- α-PbO2-type O2Sn (No. 60), (100) slab, 4.7 Å film: DFT (PBE) VBM depth below vacuum 7.68 eV [experiment: O2Sn (P42/mnm): ionisation energy 7.9 eV (valence band maximum relative to vacuum)]
- HfO2 (Pca21), (100) surface, 5.3 Å film: PBE0@PBE VBM depth below vacuum 8.90 eV
- Si2N2O (Cmc21), (110) surface, 18.8 Å film: PBE0@PBE VBM depth below vacuum 8.11 eV
- ordered Mg0.5Cd0.25Zn0.25S (No. 166), (11-20) slab, 9.2 Å film: LAK VBM depth below vacuum 5.36 eV
- Sn2SSe (R-3m), (11-20) surface, 8.3 Å film: DFT (PBEsol) VBM depth below vacuum 4.55 eV
- O3Y2 (No. 167), (0001) slab, 10.1 Å film: PW91 VBM depth below vacuum 3.58 eV
- SnSiC2 (P3m1), (11-20) surface, 8.4 Å film: PBE0@PBE VBM depth below vacuum 5.68 eV
- HSi4, atomically thin sheet, with Br for the outermost H: DFT (PBE) VBM depth below vacuum 5.31 eV
- 1T-HfS2, atomically thin sheet, 1 layer: HSE06@PBE VBM depth below vacuum 6.89 eV
- PtSeTe (No. 156), (11-20) slab, 3.9 Å film: PW91 VBM depth below vacuum 4.28 eV
- hexagonal GaTe, atomically thin sheet, 3 layers: DFT (r2SCAN) VBM depth below vacuum 4.98 eV [experiment: GaTe (C2/m): ionisation energy 4.95 eV]
- rock-salt SrTe, (110) slab, 18.7 Å film: DFT (PBEsol) VBM depth below vacuum 4.17 eV
- PbS2Sn (No. 166), (10-10) slab, 8.3 Å film: HSE06@PBE VBM depth below vacuum 4.79 eV
- AsGa, (110) slab, 8.0 Å film: DFT (PBEsol) VBM depth below vacuum 4.99 eV [experiment: ionisation energy 5.56 eV ((110) face)]
- InN3ScY (No. 156), (11-20) slab, 5.0 Å film: DFT (r2SCAN) VBM depth below vacuum 3.60 eV
- ordered GaTe0.5S0.5, atomically thin sheet: DFT-LDA (remark: doubtful) VBM depth below vacuum 5.07 eV
- KS2Sb (No. 15), (001) slab, 8.9 Å film: PBE+D3(BJ) VBM depth below vacuum 4.74 eV
- ferroelectric LiNbO3, (11-20) slab, 7.7 Å film: DFT (PBE) VBM depth below vacuum 7.13 eV
- HfSiO4 (I41/amd), (110) surface, 7.0 Å film: DFT (PBEsol) VBM depth below vacuum 7.87 eV
- BrInSb2Se4 (No. 12), atomically thin sheet, 2 layers: PBE+D3(BJ) VBM depth below vacuum 5.53 eV
- rock-salt ClLi (No. 225), (110) slab, 7.2 Å film: hybrid DFT (HSE06) VBM depth below vacuum 7.69 eV
- 2H-AlP, (11-20) slab, 5.8 Å film: DFT-LDA VBM depth below vacuum 5.74 eV
- zinc-blende Si0.5Ge0.5, (110) slab, 9.8 Å film, hydrogen-capped: DFT (r2SCAN) VBM depth below vacuum 4.65 eV
- rutile TiO2 (P42/mnm), (100) surface, 13.9 Å film: DFT (r2SCAN) VBM depth below vacuum 7.97 eV [experiment: TiO2 (P42/mnm): ionisation energy 8 eV ((110) face)]
- ordered In0.5Ga0.5Se (No. 160), atomically thin sheet, 4 layers: PBE0@PBE (remark: doubtful) VBM depth below vacuum 5.66 eV
- Al2Se3 (No. 9), (010) slab, 13.4 Å film: SCAN VBM depth below vacuum 6.31 eV
- cubic InN, (110) slab, 5.3 Å film: revPBE+D3(BJ) VBM depth below vacuum 4.99 eV
- GaN, (10-10) slab, 8.4 Å film: HSE06@PBE VBM depth below vacuum 6.52 eV [experiment: GaN (P63mc): ionisation energy 7.5 eV (p-type; sum of electron affinity and band gap)]
- AgCl2Li (No. 166), (10-10) slab, 5.4 Å film: HSE06@PBE VBM depth below vacuum 7.10 eV
- AsGa3Sb2 (No. 119), (100) slab, 8.5 Å film: r2SCAN+D4 VBM depth below vacuum 4.77 eV
- BiSb3SeTe5, sheet: DFT (PBEsol) VBM depth below vacuum 4.99 eV
- Mo4S6TeSe, sheet: RPBE (remark: doubtful) VBM depth below vacuum 5.90 eV